{"formula": "Mn3CoSi4", "sg": "R3", "xc": "DFT (r2SCAN)", "modulus of rigidity (G) [GPa]": 107, "E-modulus [GPa]": 269}
{"formula": "Ba5Ta4O15 (barium tantalum oxide)", "sg": "P-3m1, trigonal", "xc": "DFT (r2SCAN)", "magnetic moment per atom [μB/atom]": 0.00}
{"formula": "ordered Mg0.6Cd0.4O", "sg": "R-3m, rhombohedral", "xc": "DFT (r2SCAN)", "formation energy per atom [eV/atom]": -2.23}
{"formula": "KLiLa5MoTc4O18", "sg": "P1, triclinic", "xc": "hybrid DFT (HSE06)", "formation energy per atom [eV/atom]": -2.52}
{"formula": "Al2HfSe5 (aluminum hafnium selenide)", "sg": "P3m1, trigonal", "xc": "r2SCAN+rVV10", "volume [A^3/atom]": 23.8}
{"formula": "antifluorite sodium oxide", "experimental value": "volume 14.25 Å³/atom (diffraction)", "xc": "DFT (r2SCAN)", "volume [A^3/atom]": 13.8}
{"formula": "Ca3SnO4 (calcium tin oxide)", "sg": "P21/m, monoclinic", "xc": "DFT (r2SCAN)", "D_calc [g/cc]": 4.29, "formation energy with respect to competing phases [meV/atom]": 135, "cohesive energy per atom [eV/atom]": 5.28}
{"formula": "intermetallic HoNiPb5", "sg": "I4/mcm, tetragonal", "xc": "DFT (r2SCAN)", "remark": "4f moments left out", "magnetic moment per atom [μB/atom]": 0.00}
{"formula": "HgZn2Te3 (mercury zinc telluride)", "sg": "Cc, monoclinic", "xc": "r2SCAN+rVV10", "magnetic moment per atom [μB/atom]": 0.00}
{"formula": "K2Nb3SbO11", "sg": "P-1, triclinic", "xc": "the RPA on the volume (on r2SCAN's orbitals)", "RPA atomic volume [A^3/atom]": 12.43}
{"formula": "Mg3In4Te9 (magnesium indium telluride)", "sg": "C2, monoclinic", "xc": "r2SCAN+rVV10", "volume [A^3/atom]": 35.0}
{"formula": "NiScAlS4 (nickel scandium aluminum sulfide)", "sg": "P4122, tetragonal", "xc": "r2SCAN+rVV10", "highest magnetic moment on any atom [μ_B]": 1.43, "saturation magnetization [T]": 0.00, "FM stabilisation energy against the most favourable competing order [meV per magnetic atom]": -14}
{"formula": "CaIrO3F", "sg": "Pca21, orthorhombic", "xc": "DFT (r2SCAN)", "highest magnetic moment on any atom [μ_B]": 0.57, "saturation magnetization [T]": 0.00, "FM stabilisation energy against the most favourable competing order [meV per magnetic atom]": -89}
{"formula": "PrCo2As2 (praseodymium cobalt arsenide)", "sg": "I4/mmm, tetragonal", "case": "compare: mixture", "xc": "DFT (LDA)", "remark": "4f levels left out", "V0 (LDA) [A^3/atom]": 15.80, "E_form calculated within the LDA [eV/atom]": -0.798}
{"formula": "intermetallic Fe3Sn7", "sg": "Im-3m, cubic", "case": "ISPIN = 1", "xc": "DFT (r2SCAN)", "formation energy per atom [eV/atom]": 0.32}
{"formula": "MnScTi4Se12", "sg": "P-31m", "xc": "r2SCAN+rVV10", "B0 [GPa]": 40}
{"formula": "bismuth niobate", "sg": "C2/c, monoclinic", "xc": "r2SCAN+rVV10", "magnetic moment per atom [μB/atom]": 0.00}
{"formula": "BaCu3NbO5 (barium copper niobium oxide)", "sg": "P2221, orthorhombic", "xc": "hybrid DFT (HSE06)", "volume [A^3/atom]": 14.8}
{"formula": "YTh3Cr8Al6C6", "sg": "Cm, monoclinic", "xc": "DFT (r2SCAN)", "highest magnetic moment on any atom [μ_B]": 1.86, "saturation magnetization [T]": 0.00, "magnitude of the spin polarisation P at the Fermi energy [%]": 10, "FM stabilisation energy against the most favourable competing order [meV per magnetic atom]": -128}
{"formula": "intermetallic Zr5NiPb3", "sg": "P63/mcm, hexagonal", "xc": "DFT (r2SCAN)", "magnetic moment per atom [μB/atom]": 0.00}
{"formula": "Ti3NbGe2", "sg": "P63/mcm", "xc": "DFT (r2SCAN)", "formation energy per atom [eV/atom]": -0.39}
{"formula": "HfFe3Ag2As4 (hafnium iron silver arsenide)", "sg": "P21/m, monoclinic", "xc": "r2SCAN+rVV10", "magnetic moment per atom [μB/atom]": 0.15}
{"formula": "K2TlBi2F10 (potassium thallium bismuth fluoride)", "sg": "P4/m, tetragonal", "case": "(2 0 1)-oriented surface", "xc": "DFT (r2SCAN)", "surface energy [J/m²]": 0.31}
{"formula": "Cr3GaC (chromium gallium carbide)", "sg": "Pm-3m, cubic", "case": "(3 1 0)-oriented surface", "xc": "DFT (r2SCAN)", "work function Φ [eV]": 4.10}